Simulation summary

We ran PBE on NaCl (P63/mmc) and found that its atomic volume is 28 Å3/atom. In the lab, NaCl (Fm-3m) shows a volume of 22.19 Å³/atom (diffraction).
We ran the Bethe-Salpeter equation (on r²SCAN's bands) on tetragonal strontium cobalt hydride Sr2CoH5 (#129) (gap: HSE06) and found that its E_b^BSE (lowest singlet exciton) is 0.150 eV, its first bright exciton energy above S_1 is 0.000 meV, its total oscillator strength f_tot of the first bright exciton is 0.44 per nm³, its f_osc (first bright exciton, optimal polarization) is 1.3 per nm³ and its exciton singlet–triplet splitting is 138.3 meV.
We ran PET-OMat, harmonic (on a structure that the potential relaxed and DFT didn't) on cubic lithium rhenium manganese hydride LiReMn2H6 (#225) and found that its lowest zone-center optical phonon frequency (MLIP, imaginary shown as negative) is -595 cm-1, its highest zone-centre mode wavenumber from an ML force field neglecting LO/TO splitting is 2190 cm-1, its lowest cell-doubling zone-boundary phonon frequency (MLIP, imaginary modes shown as negative) is -601 cm-1, its imaginary soft-mode frequency from an ML potential (most negative value, 0 if none) is -601 cm-1 and its highest phonon wavenumber calculated with a machine-learning force field is 2190 cm-1.
We ran r²SCAN on Rb2LiWCl6 (P-6m2) and found that its density ρ is 3.67 g cm⁻³, its formation energy with respect to competing phases is 49 meV/atom and its atomization energy per atom is 3.60 eV/atom.
We ran r²SCAN on tetragonal lanthanum platinum silicide LaPt2Si2 (#139) and found that its density ρ is 10.60 g cm⁻³, its atomization energy per atom is 6.01 eV/atom and its density of states at the Fermi energy is 0.556 per eV per atom.
We ran HSE06 on orthorhombic potassium copper tantalum sulfide K2CuTaS4 (#70) and found that its magnetization M is 0.0 μB/atom.
When KMnVO4 (P321) is calculated with PBEsol, the magnetization M is 0.0 μB/atom.
We ran r²SCAN on monoclinic Pb3Ga10GeO20 (#12) and found that its atomic volume is 13 Å3/atom. When Pb3Ga10GeO20 (C2/m) is measured, the volume is 12.95 Å³/atom (diffraction).
We ran r²SCAN on TlCdI3 (Pnma) and found that its atomic volume is 38 Å3/atom.
When tetragonal gallium chromium selenide Ga2CrSe4 (#82) is calculated with PBE, the maximum local moment m_max is 3.32 μB, the magnetization is 0.00 T, the modulus of the electron spin polarization P(E_F) is 0.0 % and the energy change from FM to the most stable non-FM ordering is -12 meV per magnetic atom.
We ran PBEsol on tetragonal copper tin sulfide Cu4SnS5 (#82) and found that its atomic volume is 18 Å3/atom.
When orthorhombic BaCdOS (#63) is calculated with HSE06, the calculated smallest direct band-gap energy E_g,dir is 2.78 eV.
We ran r²SCAN on monoclinic RbH2PO4 (#4) and found that its density ρ is 2.86 g cm⁻³, its formation energy with respect to competing phases is 7 meV/atom and its atomization energy per atom is 4.47 eV/atom. Experiment gives RbH2PO4 (H2_2, I-42d) a density of 2.869 g/cm³.
When cubic intermetallic SmAu6In (#225) is calculated with r²SCAN, the density ρ is 15.30 g cm⁻³, the formation energy with respect to competing phases is 184 meV/atom and the density of states at the Fermi energy is 0.39 per eV per atom.
We ran r²SCAN on rhombohedral lithium nickel silicide Li3Ni2Si2 (#166) and found that its ΔE_f is -0.4 eV/atom.
When tetragonal intermetallic Ir3Hg2Zn (#123) is calculated with r²SCAN, the compression modulus is 198 GPa.
We ran mBJ on orthorhombic hafnium tin sulfide HfSnS3 (#62) and found that its calculated difference between the lowest direct gap and the fundamental band gap in mBJ is 0.00 eV.
We ran r²SCAN on orthorhombic calcium nickel antimonide CaNiSb (#62) and found that its density ρ is 5.93 g cm⁻³, its formation energy with respect to competing phases is 14 meV/atom, its atomization energy per atom is 3.83 eV/atom and its density of states at the Fermi energy is 0.54 per eV per atom.
We ran PBE on CsAgTe (P63/mmc) and found that its density ρ is 5.24 g cm⁻³, its formation energy with respect to competing phases is -56 meV/atom and its atomization energy per atom is 2.56 eV/atom.
We ran PBE on hexagonal intermetallic BaSn3 (#194) and found that its ΔE_f is -0.5 eV/atom. As measured, it has a formation enthalpy of -189 kJ/mol, or -0.49 eV/atom (from Ba and grey Sn).
We ran r²SCAN on trigonal europium magnesium molybdenum nitride EuMgMo2N4 (#164) and found that its shear modulus G is 164 GPa and its Young's modulus E is 402 GPa.
We ran r²SCAN on K6PBr3 (R-3) and found that its density ρ is 1.87 g cm⁻³, its formation energy with respect to competing phases is 74 meV/atom and its atomization energy per atom is 2.51 eV/atom.
When tetragonal yttrium platinum boride YPt2B (#122) is calculated with PBE, the atomic volume is 17 Å3/atom.
We ran r²SCAN+rVV10 on LiAlSiS4 (I-4) and found that its ΔE_f is -1.2 eV/atom.